* AuInTe2 [P-6m2], P = 2 GPa: SevenNet-l3i5 (machine-learned potential) average volume per atom 34 Å3/atom
* CaCu5-type LaNi5 [P6/mmm], P = 4 GPa: SevenNet-l3i5 (machine-learned potential) average volume per atom 14 Å3/atom; vs expt.: LaNi5 (P6/mmm) at ambient pressure: volume = 14.46 Å³/atom (diffraction)
* Li2O [Pn-3m]: GGA-PBE (remark: doubtful) lowest q = 0 optical phonon frequency ν_opt (minus sign if imaginary) 21.97 1/cm
* GeInSbSe4, 2D form: GGA-PBEsol E_vac − E_VBM 5.4 eV
* Hf2ZrS5Te [P3m1], +1.6% biaxial strain in the (0001) plane: PBE+D3(BJ) strain perpendicular to the (0001) plane -0.752 %
* VSiC2 [P3m1], (0001) biaxial strain, ε = +1.6%: PET-OMAD-S (machine-learned potential) average volume per atom 11 Å3/atom
* PbO, 2D form: GGA-PBE ⟨d_NN⟩ 2.344 Å, z_max − z_min of the atomic positions 2.397 Å, a 4.029 Å, average distance from the Pb site to its 4 nearest neighbors 2.344 Å
* ZrS2 [P42/nmc]: SevenNet-0+D3(BJ) (machine-learned potential) (remark: doubtful) average volume per atom 20 Å3/atom